orthorhombic CaSiN2 in Cmce, No. 64 | r²SCANh | computed bandgap energy 3.31 eV; vs observed: CaSiN2 (Pbca): optical gap = 4.5 eV (at an unstated temperature, by diffuse reflectance)
monoclinic Th-Os-Sn compound Th2OsSn in P2_1/m, No. 11 | r²SCAN+rVV10 | G 33 GPa | tensile modulus 88 GPa
triclinic iron oxide Fe15O16 in P1, No. 1 | hybrid DFT (HSE06) | volume 10.4 Å^3/atom
ScPd2B in P6222, (10-11) surface | DFT (r2SCAN) | work function Φ 3.38 eV
rhombohedral bismuth scandium oxide Bi3ScO6 in R-3, No. 148, start: r²SCAN | derived from DFT (r²SCAN) | band gap of the r2SCAN starting point for G0W0 2.36 eV
trigonal Ti-Nb-Al compound Ti3NbAl2 in P-3m1, No. 164, (10-13) facet | DFT (PBEsol) | work function Φ 4.06 eV
monoclinic scandium molybdenum oxide ScMoO2 in C2/c, No. 15 | spin-polarised G0W0 from HSE06 | HSE06+G0W0 offset of the lowest empty d level above the conduction band minimum 1.05 eV
orthorhombic yttrium ruthenium boride YRuB2 in Pnma, No. 62 | DFT (r2SCAN) | volume 12.4 Å^3/atom